A sheet of W2MoS5Se (-1% uniaxial strain along a shortest lattice vector) was studied in PBEsol, where its E_strain equals 1.329 meV atom⁻¹ and its uniaxial stress (tension positive) equals -1.429 N/m.

rock-salt vanadium monocarbide in Fm-3m was studied in vdW-DF-cx, where its computed energy gap equals 0.00 eV. In experiments on VC (Fm-3m), the band gap is 0 eV (NaCl type, a metal, no gap).

LuScTa2Se8 in Cm (+3% equibiaxial strain in (010)) was studied in PBE, where its E_strain equals 9.959 meV atom⁻¹ and its direction-averaged in-plane stress σip (positive for tension) equals 1.813 GPa.

An ultrathin sheet of ScSbSe2Te was studied in PBE (remark: doubtful), where its electron affinity equals 4.12 eV.

Within LDA, ScAl3O6 in R3 is found to have a me* of 2.39 mₑ.

Ba2SnTiO6 in P4/mmm was studied in PBEsol, where its average volume per atom equals 13.4 Å³ per atom.

Within AM05, SrAl2ZrO6 in I-42m is found to have a computed minimum direct band gap of 2.775 eV.

CdHgBr4 in P-4m2 (+1.5% equibiaxial strain in (001)) was studied in PBE+D3, where its computed energy gap equals 1.71 eV.

Within PBEsol, tetragonal PbTiO3 in P4mm (-1.6% uniaxial strain along [110]) is found to have an average volume per atom of 12.8 Å³ per atom. In the lab, unstrained PbTiO3 (P4mm) shows a volume of 12.66 Å³/atom (90 K, diffraction).

Within PBEsol, Pt10PbSnSi2 in Pmmm is found to have a maximum distance from Pb to its first-shell neighbors of 2.917 angstrom.

YScAl2N4 in Pmm2 (-2% equibiaxial strain in (001)) was studied in HSE03, where its computed minimum direct band gap equals 1.616 eV.

YSc2InN4 in Pmm2 (+2% biaxial strain in the (001) plane) was studied in r2SCAN, where its hole effective mass mh* harmonically averaged over directions equals 0.386 mₑ, its E_strain equals 12.29 meV atom⁻¹ and its direction-averaged in-plane stress σip (positive for tension) equals 7.896 GPa.

Within PBE, zinc-blende CuCl in F-43m (+3% uniaxial strain along [110]) is found to have a lowest optical phonon frequency at Γ (imaginary shown as negative) of 121.1 cm⁻¹.

Within PET-OMAD-S (machine-learned potential), SnCd3Se2Te2 in C2/m (biaxially strained by +2% in the (001) plane, cell otherwise fixed) is found to have an E_strain of 7.402 meV atom⁻¹ and a direction-averaged in-plane stress σip (positive for tension) of 2.167 GPa.

HfZr2TiO8 in Cmmm (-2% equibiaxial strain in (001)) was studied in PBE, where its a-axis length equals 6.676 angstrom, its lattice parameter b equals 6.705 angstrom, its unit-cell edge length c equals 6.459 angstrom, its density equals 6.166 g/cm^3, its average nearest-neighbour interatomic distance equals 2.016 angstrom and its d_min(Zr–first shell) equals 2.086 angstrom.

Within r2SCAN, MoSeTe in P63mc is found to have a hole effective mass mh* harmonically averaged over directions of 1.013 mₑ.

Ge2Bi2Te5 in Cm (-2.4% equibiaxial strain in (001)) was studied in PBEsol, where its maximum distance from Ge to its first-shell neighbors equals 3.266 angstrom and its εzz (z normal to the (001) plane) equals 1.344 %.

Mg2ZnO3 in C2/m was studied in revTPSS (remark: doubtful: it includes the strain energy of another functional's geometry), where its E_rel (reference: C2/m ordering, 50% unlike pairs) equals 3.773 meV atom⁻¹.

Within r²SCAN+rVV10, Zn3GeO4 in R3m is found to have an a-axis length of 3.291 angstrom, a unit-cell edge length c of 30.87 angstrom, a density of 5.726 g/cm^3, an average nearest-neighbour interatomic distance of 1.966 angstrom, a d_min(Ge–first shell) of 1.932 angstrom and a maximum distance from Ge to its first-shell neighbors of 2.004 angstrom.

Cr3O in P-31c (-1.2% uniaxial strain along [0001]) was studied in PBEsol (remark: doubtful), where its uniaxial stress (tension positive) equals -2.090 GPa.

GeTi2O6 in C2 was studied in PBEsol, where its computed minimum direct band gap equals 3.867 eV.

An ultrathin sheet of SnZrTiS6 was studied in HSE03, where its IP equals 6.92 eV.

Fe5Co2 in Fmmm (biaxially strained by +2.4% in the (001) plane, cell otherwise fixed) was studied in PBEsol, where its spin polarization near EF equals -29.17 %, its highest spin moment of any atom equals 2.532 μB and its direction-averaged in-plane stress σip (positive for tension) equals 9.720 GPa.

Within LDA, HfTiSi2 in Cmmm (remark: doubtful) is found to have a ⟨vF⟩ of 3.724 10⁵ m/s.